compound	symmetry	case	theory	result	experiment
ordered Cs0.5Rb1.5Se	P-4m2	at the lattice parameters of CsRb3S2	HSEsol	lowest optical phonon at the zone centre (negative if imaginary) 52.20 cm⁻¹	-
Ca2In	I4/mmm	-	rSCAN	volume 33.4 Å³/atom	Ca2In (Pnma): volume = 32.53 Å³/atom (diffraction)
La4YSi2O12	Cm	-	DFT (PBEsol)	bulk modulus 150 GPa	-
Cu2HgSiSe2Te2	Fmm2	-	DFT (r2SCAN)	formation energy -0.24 eV/atom	-
CuPS3	P42/mnm	at 6 GPa	DFT (r2SCAN)	lattice constant a 4.924 Å; lattice constant c 14.92 Å; density 3.500 g/cm³; mean distance to the nearest neighbour 2.071 Å; shortest distance from Cu to its first shell of neighbours 2.227 Å; longest distance from Cu to its first shell of neighbours 2.227 Å	CuPS3 (P42/mnm) at ambient pressure: a = 5.256, c = 15.066 Å (X-ray diffraction)
NiZnGe	Imma	-	PET-OMat-S (machine-learned potential)	formation energy -0.11 eV/atom	-
Ta2AlSn3	Fmm2	-	r2SCAN-L	density of states within about 0.4 eV of the Fermi level 0.523 states/eV per atom	-
ScAlWO6	P-31c	-	N12	formation energy -2.60 eV/atom	-